Computed values

We ran DFT-PBEsol on SrMoF6 (C2/m) (remark: without LO-TO splitting) and found that its highest-frequency Γ mode without LO–TO splitting is 605 1/cm.
We ran SevenNet-l3i5 (machine-learned potential) on ZrPd3Au2 (Cmmm) (remark: without LO-TO splitting) and found that its highest-frequency Γ mode without LO–TO splitting is 167 1/cm.
We ran DFT-PBEsol on SrCaAu2Zn (Imm2) (remark: without LO-TO splitting) and found that its highest-frequency Γ mode without LO–TO splitting is 163 1/cm.
We ran DFT (r2SCAN) on CaGaN (P4/nmm) (remark: without LO-TO splitting) and found that its highest-frequency Γ mode without LO–TO splitting is 723 1/cm.
When KAuSi2 (P4/mmm) is calculated with DFT-PBEsol (remark: without LO-TO splitting), the highest-frequency Γ mode without LO–TO splitting is 708 1/cm.
When Pb3MgS2Se2 (R3m) is calculated with DFT (r2SCAN) (remark: without LO-TO splitting), the highest-frequency Γ mode without LO–TO splitting is 266 1/cm.
When MgCN2 (Pnma) is calculated with DFT-PBEsol (remark: without LO-TO splitting), the highest-frequency Γ mode without LO–TO splitting is 2145 1/cm.
When Be2Al2Si2P5N (P1) (-1.2% uniaxial strain along [100]) is calculated with DFT (r2SCAN) (remark: without LO-TO splitting), the highest-frequency Γ mode without LO–TO splitting is 679 1/cm.
Experimentally, unstrained GaN (P63mc) has a highest zone-centre phonon of 692 cm⁻¹ (300 K, inelastic x-ray scattering). When wurtzite GaN (P63mc) (-1.2% uniaxial strain along [1-100]) is calculated with DFT (r2SCAN) (remark: without LO-TO splitting), the highest-frequency Γ mode without LO–TO splitting is 698 1/cm.
When BeCdSn2As4 (I-4) is calculated with PET-OMAD-S (machine-learned potential) (remark: without LO-TO splitting), the highest-frequency Γ mode without LO–TO splitting is 490 1/cm.
We ran DFT (r2SCAN) on hexagonal InGaO3 (P63/mmc) (+1.6% biaxial strain in the (11-20) plane) (remark: without LO-TO splitting) and found that its highest-frequency Γ mode without LO–TO splitting is 647 1/cm.
We ran DFT-PBEsol on In2Al2PSb3 (R3m) (remark: without LO-TO splitting) and found that its highest-frequency Γ mode without LO–TO splitting is 404 1/cm.
When BaSrPb (F-43m) is calculated with PET-OMAD-S (machine-learned potential) (remark: without LO-TO splitting), the highest-frequency Γ mode without LO–TO splitting is 88 1/cm.
When Ta6PtSn (Pm-3) is calculated with DFT-PBEsol (remark: without LO-TO splitting), the highest-frequency Γ mode without LO–TO splitting is 209 1/cm.
We ran SevenNet-l3i5 (machine-learned potential) on K2AuLiS2 (C2/m) (remark: without LO-TO splitting) and found that its highest-frequency Γ mode without LO–TO splitting is 574 1/cm.
In the lab, unstrained ZnGa2O4 (Fd-3m) shows a highest zone-centre phonon of 706 cm⁻¹ (powder, Raman). We ran hybrid DFT (HSE06) on spinel zinc gallium oxide (+3% uniaxial strain along [110], other dimensions held) (remark: without LO-TO splitting) and found that its highest-frequency Γ mode without LO–TO splitting is 689 1/cm.